Computed values

Within r2SCAN, orthorhombic Tl2Pd3Se4 (Fmmm) is found to have a unit-cell parameter a of 6.258 Å, a b of 11.34 Å and a c-axis lattice parameter of 12.52 Å.
Within PBEsol, tetragonal YbMnSb2 (P4/nmm) is found to have a unit-cell parameter a of 4.242 Å and a c-axis lattice parameter of 9.967 Å. Experiment gives it a = 4.31, c = 10.85 Å (tetragonal layered pnictide, single crystal, diffraction).
orthorhombic LaPt4Si (Cmmm) was studied in PBEsol, where its unit-cell parameter a equals 5.637 Å, its b equals 8.714 Å, its c-axis lattice parameter equals 4.297 Å, its crystal density equals 14.90 g/cm³, its average nearest-neighbor distance ⟨dNN⟩ equals 2.637 Å and its mean bond length at the Pt site for 8-fold coordination equals 2.700 Å.
A bismuth substitutional on tin in Hf3C2Sn MAX phase (1/6 substitution) was studied in r2SCAN, where its unit-cell parameter a equals 3.333 Å, its c-axis lattice parameter equals 19.68 Å, its mean dopant–neighbour distance over the 12 closest atoms equals 3.213 Å and its volume change per atom equals 0.422 %.